First-principles data

Within SCAN, orthorhombic IrSi is found to have a N(E) within ~0.4 eV of E$_{F}$ of 0.378 states/eV per atom.

FePdNi$_{2}$ (P4/mmm, no. 123) was studied in EAM (force field), where its bulk modulus B equals 146 GPa.

BaPt$_{2}$Ag$_{2}$Au (Cccm, no. 66) was studied in SOGGA11, where its N(E) within ~0.4 eV of E$_{F}$ equals 0.356 states/eV per atom.

ordered Ba$_{0.5}$Sr$_{0.5}$AuSi (P$\bar{6}$m2, no. 187) (superlattice period 4 + 4) was studied in HSE06, where its calculated E$_{gap}$ equals 0.00 eV.

Zr$_{2}$NbVC$_{2}$N$_{2}$ (P2/m, no. 10) (superlattice period 2 + 2) was studied in HSE03+SOC, where its calculated E$_{gap}$ equals 0.00 eV.

ordered RbAlAs$_{0.5}$P$_{0.5}$ (P2/m, no. 10) (superlattice period 1 + 1) was studied in MS1, where its electron band mass equals 0.44 m₀.

Within PET-OMat-S (machine-learned potential), LaAg$_{2}$AlIn (P4/mmm, no. 123) (superlattice period 2 + 2) is found to have a G$_{VRH}$ of 18.08 GPa, an E$_{Hill}$ of 49.71 GPa, a ν (Hill average) of 0.375, a longitudinal wave velocity of the polycrystalline aggregate of 3.585 km s⁻¹, a speed of sound (shear waves, polycrystal) of 1.604 km s⁻¹ and a θ$_{D}$ from the mean sound velocity of 188.2 K.

A freestanding sheet of ordered Sn$_{0.5}$Ge$_{0.5}$Te was studied in HSE06 (remark: doubtful: it includes the strain energy of another functional's geometry), where its ΔE$_{f}$ equals -0.08 eV per atom.

MnPd$_{4}$Ni$_{3}$ (I4/mmm, no. 139) was studied in vdW-DF2 (remark: doubtful: it includes the strain energy of another functional's geometry), where its ΔE$_{f}$ equals 0.09 eV per atom.

CaAu$_{3}$Ga (I4mm, no. 107) was studied in HSE06 (remark: doubtful: it includes the strain energy of another functional's geometry), where its ΔE$_{f}$ equals -0.48 eV per atom.

CaCoSn (P4/nmm, no. 129) was studied in LDA, where its calculated E$_{gap}$ equals 0.00 eV.

Within PET-OMat-S (machine-learned potential), NiPtSi (P4/nmm) is found to have a ΔE$_{f}$ of -0.65 eV per atom.

Within PBEsol, La2VWN4 (Pmmm) (3 + 3 superlattice) is found to have a calculated E$_{gap}$ of 0.00 eV.

Gd$_{2}$VAsO$_{8}$ (Pmma, no. 51) (superlattice period 2 + 2) was studied in optB88-vdW+U+SOC (remark: doubtful), where its hole conductivity effective mass (directional harmonic mean) equals 1.681 m₀.

Within BEEF-vdW, a freestanding sheet of Mn$_{2}$Ga$_{2}$Se$_{5}$ (bilayer, 180° twist, Se above subsurface Se) is found to have a work function of 4.31 eV.

Within BEEF-vdW, ordered BaGa$_{3}$Si$_{0.5}$Ge$_{0.5}$ (Aem2, no. 39) (superlattice period 2 + 2) (remark: doubtful) is found to have a N(E) within ~0.4 eV of E$_{F}$ of 0.309 states/eV per atom.

Hf$_{2}$C (P$\bar{3}$m1, no. 164) was studied in HSE06, where its N(E) within ~0.4 eV of E$_{F}$ equals 0.497 states/eV per atom.

Within HISS, VCoSiGe (P2$_{1}$/m, no. 11) (superlattice period 2 + 2) is found to have a N(E) within ~0.4 eV of E$_{F}$ of 0.295 states/eV per atom.

Au2NiRhO4 (R-3m) (2 + 2 superlattice) was studied in PET-OMat-S (machine-learned potential), where its atomic volume equals 12.5 Å³/atom.

Within SG4, Ti4Ir (I4/m) is found to have a calculated E$_{gap}$ of 0.00 eV.

Within PBEsol, SrAsH (R3m, no. 160) is found to have a C$_{33}$ of 56.68 GPa, a C$_{44}$ of 29.99 GPa, a ν (Hill average) of 0.252, a longitudinal wave velocity of the polycrystalline aggregate of 3.964 km s⁻¹, a speed of sound (shear waves, polycrystal) of 2.283 km s⁻¹ and a θ$_{D}$ from the mean sound velocity of 271.7 K.

chalcopyrite MgGeSb$_{2}$ was studied in PBEsol, where its atomic volume equals 31.2 Å³/atom.

Ba$_{2}$SrMgSe$_{2}$S$_{2}$ (Pm, no. 6) (superlattice period 1 + 1) was studied in BEEF-vdW, where its electron band mass equals 0.47 m₀.

Ti$_{4}$Fe$_{2}$IrRh (P4/mmm, no. 123) (superlattice period 1 + 1) was studied in PBEsol, where its calculated E$_{gap}$ equals 0.00 eV.

WC-type WN was studied in r2SCAN, where its atomic volume equals 10.3 Å³/atom. As measured, WN (P-6m2) has a volume of 10.23 Å³/atom (diffraction).

MgZnS2 (P3m1) (2 + 2 superlattice) was studied in BLYP+U, where its hole conductivity effective mass (directional harmonic mean) equals 0.563 m₀, its G$_{VRH}$ equals 25.75 GPa, its E$_{Hill}$ equals 66.88 GPa, its ν (Hill average) equals 0.299, its longitudinal wave velocity of the polycrystalline aggregate equals 5.634 km s⁻¹ and its speed of sound (shear waves, polycrystal) equals 3.019 km s⁻¹.

Within r2SCAN, Tl2K2SeS (Pmc21) (1 + 1 superlattice) is found to have a ΔE$_{f}$ of -0.88 eV per atom.

Ba2AlGaSn2H2 (P3m1) (1 + 1 superlattice) was studied in PBEsol (remark: doubtful: two programs disagree under PBEsol), where its hole conductivity effective mass (directional harmonic mean) equals 0.339 m₀.

Within HSE06, CuRuAl$_{2}$ (P4/mmm, no. 123) (superlattice period 1 + 1) is found to have a calculated E$_{gap}$ of 0.00 eV.

Y$_{2}$Co$_{3}$RuGe$_{4}$ (P$\bar{4}$m2, no. 115) was studied in MGGAC, where its N(E) within ~0.4 eV of E$_{F}$ equals 0.548 states/eV per atom, its spin polarisation near the Fermi level equals 9.68 % and its max. atomic spin moment m$_{s}$ equals 0.757 μB.

SrNiSn (C2/m, no. 12) was studied in SevenNet-0 (machine-learned potential), where its G$_{VRH}$ equals 16.92 GPa, its E$_{Hill}$ equals 44.86 GPa, its highest Gamma-point phonon wavenumber of the calculated cell equals 194.7 cm-1, its ν (Hill average) equals 0.326, its longitudinal wave velocity of the polycrystalline aggregate equals 3.345 km s⁻¹ and its speed of sound (shear waves, polycrystal) equals 1.701 km s⁻¹.

Within PBEsol, Sr$_{4}$RhAu (P4/mmm, no. 123) (superlattice period 1 + 1) is found to have an atomic volume of 33.3 Å³/atom.